Simulation summary

When the (110) facet of ordered Hf₀.₅Ti₀.₅N (P4/mmm) (8.8 Å thick film) is calculated with DFT (PBEsol), the surface energy is 1.6 J/m2.
When the (101̄0) facet of 4H-SiC (hydrogen-terminated film, 5.3 Å thick) is calculated with DFT (PBE), the ionization energy is 5.1 eV.
We ran revPBE on Zr_Y in LiYSe₂ (lithium yttrium selenide) (R3̄m) (25% Zr doping) (remark: doubtful: the moment doesn't fit the electron count, so bands are partly filled on this k-mesh) and found that its net spin moment of the cell is 0.655 μB and its largest spin moment on one atom is 0.373 μB.
We ran PW91 on the (100) facet of PtNiSi₂ (platinum nickel silicide) (Pmn2₁) (7.0 Å thick film) (remark: doubtful: it includes the strain energy of another functional's geometry) and found that its surface energy is 1.5 J/m2.
We ran WC on ordered Al₀.₅In₀.₅Sb (P4̄m2) (remark: doubtful: it includes the strain energy of another functional's geometry) and found that its energy of mixing from InSb and AlSb in the F-43m structure is 7.716 meV/atom.
When Ta substituting for Ti in cubic SrTiO3 (Pm-3m) (1 in 8) is calculated with PET-OMat-S (machine-learned potential), the substitution energy is 0.2 eV.
We ran r2SCAN+SOC on neutral V_Cu in intermetallic IrCuAl₂ (Cmme) (32 atoms per supercell) and found that its density of states within about 0.4 eV of the Fermi level is 0.078 states/eV per atom.
As measured, GaS (2H hexagonal, P63/mmc) has a band gap of 2.7 eV (few layers, 5 layers, spectroscopic imaging ellipsometry). When a 2D sheet of GaS (gallium sulfide) (P6₃mc) (3-layer slab) is calculated with r2SCAN+D3(BJ), the calculated band gap is 2.2 eV.
As measured, ZnO (P63mc) has an ionisation energy of 7.82 eV (photoemission threshold). When the (110) facet of B3 ZnO (9.7 Å thick film) is calculated with AM05, the ionization energy is 5.9 eV.
When TaNbO5 (P21/m) is calculated with HSE06@PBE, the calculated smallest direct gap is 4.691 eV.
Experiment gives undoped Si3N4 (P31c) an optical gap of 5.6 eV (powder, diffuse reflectance edge). We ran DFT (PBE) on neutral V_N (site 3 of 4) in alpha-Si₃N₄ (P31c) (28 atoms per supercell) (remark: doubtful) and found that its calculated widest gap near the Fermi level is 1.226 eV.
We ran PBEsol+D3 on MgCd5S6 (P31m) and found that its volume is 24 Å³/atom.
We ran DFT (r2SCAN) on the (101̄0) facet of CoNiSi₄ (cobalt nickel silicide) (R3̄m) (4.4 Å thick film) and found that its work function is 4.6 eV.
We ran DFT (PBEsol) on Ti_Al in Fe₂AlO₄ spinel (Fd3̄m) (1 of 4 replaced) and found that its density of states within about 0.4 eV of the Fermi level is 0.445 states/eV per atom, its spin polarisation near the Fermi level is -81.81 %, its net spin moment of the cell is 35 μB and its largest spin moment on one atom is 3.758 μB.
When the (100) surface of LiGaS2 (Pmn21) (5.7 Å film) is calculated with DFT (PBEsol), the surface energy is 0.4 J/m2.
We ran B3LYP on ZnSn₃O₄ (zinc tin oxide) (I4mm) and found that its calculated band gap is 2.5 eV.